Simulation summary

1. CaAs2O6 [P63/mcm]: DFT-r2SCAN electron Fröhlich coupling constant 1.93, E$_b$ (electron polaron) 146 meV, polaron-renormalized electron effective mass 0.74 mₑ, Fröhlich α (holes) 5.73, average LO phonon energy 74 meV
2. cubic Cd1 Te4 Zn3 [P$\bar{4}$3m, #215], positive charge carriers (holes): r2SCAN + spin-orbit coupling thermopower at 300 K for a doping level of 1e+18 cm⁻³ 465 μV K⁻¹, thermopower at 300 K for a doping level of 1e+19 cm⁻³ 271 μV K⁻¹, thermopower at 300 K for a doping level of 1e+20 cm⁻³ 105 μV K⁻¹, thermopower at 300 K for a doping level of 1e+21 cm⁻³ 30 μV K⁻¹
3. Li2B10H10 [P6422], electrons: r2SCAN + spin-orbit coupling thermopower at 300 K for a doping level of 1e+18 cm⁻³ -636 μV K⁻¹, thermopower at 300 K for a doping level of 1e+19 cm⁻³ -438 μV K⁻¹, thermopower at 300 K for a doping level of 1e+20 cm⁻³ -242 μV K⁻¹, thermopower at 300 K for a doping level of 1e+21 cm⁻³ -67 μV K⁻¹
4. full-Heusler YPd$_2$Pb: DFT-r2SCAN maximum phonon frequency 162 cm-1, average phonon frequency ⟨ω⟩ 89 cm-1, Debye temperature Θ$_D$ based on the mean phonon frequency ⟨ω⟩ 171 K, width of the widest forbidden frequency range between phonon bands 35 cm-1, ZPVE 16.6 meV per atom, specific isochoric heat capacity c$_v$ at T = 298 K 0.192 J/(g K); vs measured: Debye temperature 173 K (calorimetric, low-temperature Cp/T analysis)
5. θ-tantalum nitride [P$\bar{6}$m2, #187], T = 600 K: DFT-r2SCAN 50% thermal conductivity accumulation frequency 170 cm-1, 90% thermal conductivity accumulation frequency 222 cm-1
6. rutile molybdenum dioxide: r2SCAN+U u$_{rms}$,∥c(Mo, 298 K) 0.048 angstrom, √⟨u_⊥c²⟩ of Mo at 298 K 0.052 angstrom, u$_{rms}$,∥c(O, 298 K) 0.064 angstrom, √⟨u_⊥c²⟩ of O at 298 K 0.071 angstrom
7. orthorhombic Ca3 S1 Se2 [Immm, #71]: r2SCAN+rVV10 specific isochoric heat capacity c$_v$ at T = 298 K 0.454 J/(g K)
8. rhombohedral Na1 O6 Sb1 Sr3 [R$\bar{3}$c, #167]: DFT-r2SCAN volume 14.5 Å3/atom